Computed values

## Ga3P2Bi [I-4m2]
PET-OMAD-S (machine-learned potential) results
bulk elastic modulus: 62 GPa

## ZrGeO4 [R-3m]
MACE-MPA-0 (machine-learned potential) results
remark: doubtful: it relaxed to a cell whose proportions differ from the given one's by over 8%
bulk elastic modulus: 212 GPa
measured: ZrGeO4 (I41/a): bulk modulus 238 GPa

## AgSb2 [P21/c]
DFT-PBEsol results
bulk elastic modulus: 50 GPa

## 3C-AlN
DFT-r2SCAN results
bulk elastic modulus: 211 GPa
measured: AlN (wurtzite, P63mc): bulk modulus 211 GPa

## ordered Rb0.5Li0.5TaO3 [Pmm2]
MACE-MPA-0 (machine-learned potential) results
bulk elastic modulus: 124 GPa

## Hf3WO8 [Amm2]
PET-OMat-S (machine-learned potential) results
bulk elastic modulus: 179 GPa

## ordered Hf0.25Zr0.75S2 [C2/c]
MACE-MPA-0+D3(BJ) (machine-learned potential) results
bulk elastic modulus: 85 GPa

## ordered Sr0.5Ba0.5ZrO3 [Pmm2]
SevenNet-l3i5 (machine-learned potential) results
bulk elastic modulus: 141 GPa

## ordered AgTa0.5Nb0.5O3 [R-3]
MACE-MPA-0 (machine-learned potential) results
bulk elastic modulus: 164 GPa

## ordered HfS1.5Se0.5 [P3m1]
PBE+D3(BJ) results
bulk elastic modulus: 39 GPa

## Al [Fm-3m]
PBEsol+D3 results
bulk elastic modulus: 87 GPa
measured: bulk modulus 70 GPa (typical value)

## B1 ZnO
DFT-PBE results
bulk elastic modulus: 164 GPa
measured: bulk modulus 194 GPa (powder, 300 K, high-pressure X-ray diffraction)

## Fe5Co3Pt2 [P4/mmm]
MACE-MPA-0 (machine-learned potential) results
bulk elastic modulus: 201 GPa

## 3C-SiC
DFT-r2SCAN results
bulk elastic modulus: 227 GPa
measured: bulk modulus 218 GPa (3C, XRD)

## In2Al2SbAs3 [Pm]
PET-OMat-S (machine-learned potential) results
bulk elastic modulus: 52 GPa

## GaSb
AM05 results
bulk elastic modulus: 49 GPa
measured: bulk modulus 57 GPa

## rock-salt GeSe
DFT-r2SCAN results
bulk elastic modulus: 62 GPa
measured: GeSe (Pnma): bulk modulus 37.9 GPa

## ordered Si0.5Sn0.5 [P63/mmc]
DFT-r2SCAN results
bulk elastic modulus: 68 GPa

## Ni3CuAl4 [P4/mmm]
PET-OMat-S (machine-learned potential) results
bulk elastic modulus: 148 GPa

## ordered Ga0.5Al0.5Bi [P3m1]
DFT-PBEsol results
bulk elastic modulus: 43 GPa

## ordered Al0.5Ga0.5P [P-4m2]
SevenNet-l3i5 (machine-learned potential) results
bulk elastic modulus: 80 GPa

## Cd2ZnTe3 [I-4m2]
DFT-PBE results
bulk elastic modulus: 38 GPa

## Ti4ZnGeC2 [P-6m2]
PET-OMat-S (machine-learned potential) results
bulk elastic modulus: 132 GPa

## GaAl3As2Sb2 [P3m1]
SevenNet-0 (machine-learned potential) results
bulk elastic modulus: 52 GPa